{"compound": "F12 Ni1 Pd3 Rb2", "space_group": "C2, monoclinic", "method": "r2SCAN+U", "calculated lowest direct bandgap [eV]": 0.87}
{"compound": "Cl6 Cr1 Rb1 Sn1", "space_group": "P312, trigonal", "method": "HSE06", "calculated lowest direct bandgap [eV]": 2.77, "calculated SOC-corrected band gap [eV]": 2.73}
{"compound": "Cr1 O6 Te1 Yb1", "space_group": "P-31c, trigonal", "method": "HSE06", "calculated lowest direct bandgap [eV]": 3.61}
{"compound": "ordered K1.5Na0.5CuP", "space_group": "Pm, monoclinic", "method": "HSE06", "calculated lowest direct bandgap [eV]": 1.95, "calculated SOC-corrected band gap [eV]": 1.67}
{"compound": "F7 Hg1 Na2 Ni1", "space_group": "Imma, orthorhombic", "method": "HSE06", "calculated lowest direct bandgap [eV]": 3.34, "calculated SOC-corrected band gap [eV]": 3.27}
{"compound": "Bi1 Ga1 Li4 O6", "space_group": "C2, monoclinic", "method": "HSE06", "calculated lowest direct bandgap [eV]": 3.90, "calculated SOC-corrected band gap [eV]": 3.78, "calculated direct band gap with SOC [eV]": 3.92}
{"compound": "Al1 Na4 O6 Sb1", "space_group": "C2, monoclinic", "method": "HSE06", "calculated lowest direct bandgap [eV]": 5.18, "calculated SOC-corrected band gap [eV]": 5.08, "calculated direct band gap with SOC [eV]": 5.17}
{"compound": "Mo1 O6 Te1 Zn1", "space_group": "P21212, orthorhombic", "method": "GW (G₀W₀@r2SCAN)", "calculated lowest direct bandgap [eV]": 4.89, "Z factor at the valence band edge": 0.77, "quasiparticle weight at the conduction band minimum": 0.78, "calculated SOC-corrected band gap [eV]": 4.77, "calculated direct band gap with SOC [eV]": 4.86}
{"compound": "Ag2 F7 Ti1", "space_group": "C2/c, monoclinic", "method": "HSE06", "calculated lowest direct bandgap [eV]": 1.00}
{"compound": "Bi1 K4 Na2 P1", "space_group": "P-6m2, hexagonal", "method": "HSE06", "calculated lowest direct bandgap [eV]": 0.49, "calculated SOC-corrected band gap [eV]": 0.00}
{"compound": "ZnH4C4O4 (zinc succinate)", "space_group": "C2/c, monoclinic", "method": "HSE06", "calculated lowest direct bandgap [eV]": 6.97, "calculated SOC-corrected band gap [eV]": 6.90}
{"compound": "InOF", "space_group": "Pmmn", "method": "r2SCAN+rVV10", "calculated lowest direct bandgap [eV]": 2.27}
{"compound": "Se2 Te2 V3", "space_group": "C2/m, monoclinic", "method": "HSE06", "calculated lowest direct bandgap [eV]": 0.65}
{"compound": "Ga2Te5", "space_group": "C2/m", "observed": "Ga2Te5 (I4/m): smallest direct gap 1.36 eV (film, optical absorption corrected for scattering)", "method": "GW (G₀W₀@r2SCAN)", "calculated lowest direct bandgap [eV]": 1.30, "Z factor at the valence band edge": 0.76, "quasiparticle weight at the conduction band minimum": 0.77, "calculated SOC-corrected band gap [eV]": 0.90, "calculated direct band gap with SOC [eV]": 1.17}
{"compound": "SrSnSe2", "space_group": "P21/m", "method": "HSE06", "calculated lowest direct bandgap [eV]": 0.96, "calculated SOC-corrected band gap [eV]": 0.88, "calculated direct band gap with SOC [eV]": 0.92}
{"compound": "C14H20N2NaO2P", "space_group": "Cc, monoclinic", "method": "r2SCAN+rVV10", "calculated lowest direct bandgap [eV]": 3.23}